First-principles data

B3 zinc(II) oxide, biaxially strained by +1% in the (111) plane by PBE+D4+U -> atomic volume 11 A^3/atom; vs measured: unstrained ZnO (P63mc): volume = 11.90 Å³/atom (293 K, diffraction)
layered lithium cobaltate, biaxially strained by -1% in the (10-10) plane by PET-OMAD-S+D3(BJ) (machine-learned potential) -> atomic volume 8 A^3/atom; vs measured: unstrained LiCoO2 (R-3m): volume = 8.06 Å³/atom (diffraction)
Ta2Be [I4/mcm, tetragonal] by PBEsol -> atomic volume 14 A^3/atom
α-elemental tin by PBEsol -> atomic volume 35 A^3/atom; vs measured: volume = 34.19 Å³/atom (diffraction)
altaite (lead(II) telluride) by LDA -> atomic volume 32 A^3/atom; vs measured: volume = 33.60 Å³/atom (diffraction)
2H-tin(IV) sulfide, under 4.5 GPa pressure by PET-OMat-S+D3(BJ) (machine-learned potential) -> atomic volume 20 A^3/atom
zinc-blende InP [F-43m], at 2 GPa by r2SCAN -> atomic volume 25 A^3/atom; vs measured: InP (F-43m) at ambient pressure: volume = 25.41 Å³/atom (diffraction)
antifluorite disodium telluride by PET-OMat-S (machine-learned potential) -> atomic volume 33 A^3/atom; vs measured: volume = 32.42 Å³/atom (diffraction)
sodium zinc antimonide [P4/nmm, tetragonal] by SevenNet-0 (machine-learned potential) -> atomic volume 26 A^3/atom; vs measured: volume = 24.61 Å³/atom (diffraction)
ruthenium oxide [P42/mnm, tetragonal], uniaxially strained by +1% along [001] by LDA -> atomic volume 10 A^3/atom; vs measured: unstrained RuO2 (P42/mnm): volume = 10.45 Å³/atom (diffraction)
T2-MgAl2C2, uniaxially strained by -2% along [11-20] by PET-OMat-S (machine-learned potential) -> atomic volume 11 A^3/atom; vs measured: unstrained MgAl2C2 (P-3m1): volume = 11.49 Å³/atom (298 K, diffraction)
zinc-blende aluminium phosphide, biaxially strained by -0.8% in the (110) plane by WC -> atomic volume 20 A^3/atom
HfZr3N4 [P4/mmm, tetragonal] by PBEsol -> atomic volume 12 A^3/atom
rock-salt calcium sulphide, under 4 GPa pressure by PBEsol -> atomic volume 21 A^3/atom; vs measured: CaS (Fm-3m) at ambient pressure: volume = 23.03 Å³/atom (diffraction)
bcc molybdenum, under 5 GPa pressure by r2SCAN -> atomic volume 15 A^3/atom; vs measured: Mo (Im-3m) at ambient pressure: volume = 15.58 Å³/atom (diffraction)
B1 tantalum monocarbide by rev-vdW-DF2 -> atomic volume 11 A^3/atom; vs measured: volume = 11.04 Å³/atom (diffraction)
SnSi3 [Fmm2, orthorhombic] by PBE -> atomic volume 25 A^3/atom
Rb3VO8 [I-42m, tetragonal] by PET-OMAD-S (machine-learned potential) -> atomic volume 16 A^3/atom
D022 titanium trialuminide, under 3 GPa pressure by r2SCAN -> atomic volume 15 A^3/atom
LiBeSb [P4/nmm, tetragonal] by PET-OMat-S (machine-learned potential) -> atomic volume 18 A^3/atom; vs measured: LiBeSb (P63mc): volume = 16.78 Å³/atom (diffraction)
AlH3 [R-3c] by PET-OMAD-S (machine-learned potential) -> atomic volume 8 A^3/atom; vs measured: AlH3 (Pnnm): volume = 9.52 Å³/atom (293 K, diffraction)
CuAu-ordered GaAlAs2 [P-4m2], -1.2% uniaxial strain along [001] by PBE+D3(BJ) -> atomic volume 23 A^3/atom
CaZn5 [P6/mmm, hexagonal] by PBE -> atomic volume 17 A^3/atom
γ-titanium monoaluminide [P4/mmm, tetragonal], under 10 GPa pressure by LDA -> atomic volume 14 A^3/atom
Ti2HfC3 [I4/mmm, tetragonal] by r2SCAN -> atomic volume 11 A^3/atom